DFT results

Calculations on Al₂RuPd (Fm-3m) (on the lattice of Hf2RuPd) with GGA-PBEsol yield a DOS near E_F (about ±0.2 eV) of 0.512 states/eV per atom.

With DFT-LDA, we obtain for zinc-blende cadmium monosulfide (F-43m) (+2.4% uniaxial strain along [111], other dimensions held) (remark: without LO-TO splitting) a maximum zone-center phonon frequency (no LO-TO splitting) of 235 cm-1. When CdS (F-43m) is measured, the highest zone-centre phonon is 246 cm⁻¹ (film, 4.1 nm, 100 K, in situ resonant Raman).

With GGA-PBEsol, we obtain for HfZrMoN₂ (R3m) a bulk resistivity at room temperature of 43.0 μΩ·cm.

With PET-OMat-S (machine-learned potential), we obtain for Au₃Cu₂Sn (R32) (remark: doubtful: the cell is unstable against strain in DFT) an elastic modulus C11 of 93.96 GPa, an elastic modulus C12 of 95.35 GPa, an elastic modulus C13 of 85.65 GPa, an elastic modulus C33 of 159.5 GPa and an elastic modulus C44 of 1.28 GPa.

Calculations on Sr₆SnO₈ (Fm-3m) with GGA-PBEsol yield an elastic modulus C44 of 50.38 GPa, a VRH Poisson's ratio of 0.252, an isotropic aggregate V_P of 5.715 km/s, a S-wave velocity of the polycrystalline material of 3.291 km/s and a Debye temperature (elastic) of 422.8 K.

Calculations on TiCuZn (P4mm) with HISS yield a computed electronic band gap of 0.00 eV.

With r²SCAN, we obtain for beta-tellurium(VI) oxide (-1% biaxial strain in the (0001) plane) an atomic volume of 11.3 Å³ per atom. When unstrained TeO3 (R-3c) is measured, the volume is 11.27 Å³/atom (diffraction).

With r²SCAN, we obtain for ScAgSe₂ (P-42₁m) an atomic volume of 21.9 Å³ per atom.

With r²SCAN, we obtain for PdAg₃ (P6₃/mmc) a DOS near E_F (about ±0.2 eV) of 0.262 states/eV per atom and an energy per atom referenced to the Pm-3m structure of 6.06 meV per atom.

Calculations on Mg₃Hg₃Se₅Te (P3m1) with PBEsol0+SOC yield a computed electronic band gap of 0.60 eV.

Calculations on K₄ZnSb₂ (R-3m) with HSE yield an atomic volume of 43.5 Å³ per atom.

With HSE12s+SOC, we obtain for Ti₂Mo₃WC₃ (P3m1) a computed electronic band gap of 0.00 eV.

Calculations on Sr3CaCu2 (P4/mmm) with HSE yield an atomic volume of 35.2 Å³ per atom.

Calculations on YNiHgGe2 (I-4m2) (on the lattice of YNiHgSi2) with HISS yield a DOS near E_F (about ±0.2 eV) of 0.166 states/eV per atom.

With rVV10, we obtain for aurous iodide (AuI) (Cmme) a lowest zone-center optical phonon frequency (negative if imaginary) of 29.37 cm-1.

With r²SCAN, we obtain for Zr₄GeSi (I422) (-1.5% biaxial strain in the (100) plane) an atomic volume of 19.3 Å³ per atom.